DFT results

BaV2O8Se (#62) by B3LYP → calculated least direct gap 3.62 eV [observed: band gap = 2.13 eV (powder, UV-vis diffuse reflectance)]
In2Na2GeS6 (#9), r2SCAN+rVV10 optimized structure by evGW0 → calculated least direct gap 4.31 eV [observed: band gap = 3.17 eV (powder, 298 K, UV-vis diffuse reflectance)]
Nb2K3AsSe11 (#9) by r2SCANh → calculated least direct gap 2.08 eV
Al2Co3Si3O12 garnet by DFT (LDA) → calculated least direct gap 0.50 eV
Tl6SI4 (#128), r2SCAN+rVV10 optimized structure by G0W0 from r2SCAN → calculated least direct gap 2.61 eV [observed: band gap = 2.04 eV]
NaLiHSiB3O8 (P21/c) by r2SCANh → calculated least direct gap 6.95 eV
GdFe3(BO3)4 (R32), on the r2SCAN+U structure by PBE0 → calculated least direct gap 4.54 eV
orthorhombic GaLiSe2 by PBE0 → calculated least direct gap 3.85 eV [observed: band gap = 3.66 eV (at 80 K, from the optical absorption edge, on a single crystal)]
Na3VB6O13 (P212121), on the r2SCAN structure by HSE06 with spin-orbit coupling → calculated least direct gap 5.17 eV
FeOCl (#59), at the r2SCAN+U+rVV10 geometry by G0W0 from r2SCAN → calculated least direct gap 2.56 eV
Cs5P5Se12 (#81) by PBE+D3 → calculated least direct gap 1.49 eV [observed: optical gap = 2.17 eV (approximate absorption edge)]
rock-salt MnO (#225), r2SCAN+U relaxed structure by HISS → calculated least direct gap 4.69 eV
Hg3Bi2S2Cl8 (#12) by HSE06+D3 → calculated least direct gap 4.17 eV [observed: band gap = 3.26 eV (optical measurement)]
Cd4As2Br3 (Pa-3), on the r2SCAN+rVV10 structure by B3LYP → calculated least direct gap 2.16 eV
rhombohedral Bi2Te3 (#166), r2SCAN+rVV10 optimized structure by LAK → calculated least direct gap 0.83 eV [observed: smallest direct gap = 0.18 eV]
sapphire (Al2O3), at the r²SCAN equilibrium geometry by PBE0 → calculated least direct gap 8.85 eV [observed: band gap = 8.8 eV]
rock-salt SmTe, 4f in valence by B3LYP → calculated least direct gap 1.39 eV [observed: band gap = 0.63 eV (cubic, 4f-5d transition)]
PdSe (#135) by r2SCAN-L → calculated least direct gap 0.42 eV
Ruddlesden-Popper Zr2Ba3S7 (#136), r2SCAN+rVV10 optimized structure by LAK → calculated least direct gap 1.39 eV [observed: band gap = 1.28 eV (single crystal, 295 K, photoluminescence peak)]
FeTbO3 (#62) by DFT-HSE06 (remark: 4f levels left out) → calculated least direct gap 3.63 eV
CaO2H2 (#164) by vdW-DF-cx → calculated least direct gap 4.35 eV
calcite-type FeBO3, r2SCAN+U relaxed structure by G0W0 from r2SCAN → calculated least direct gap 3.27 eV
RuSe2 (#205), at the r²SCAN equilibrium geometry by DD-r2SCANH with spin-orbit coupling → calculated least direct gap 1.06 eV
OsO2 (P42/mnm) by LAK → calculated least direct gap 0.16 eV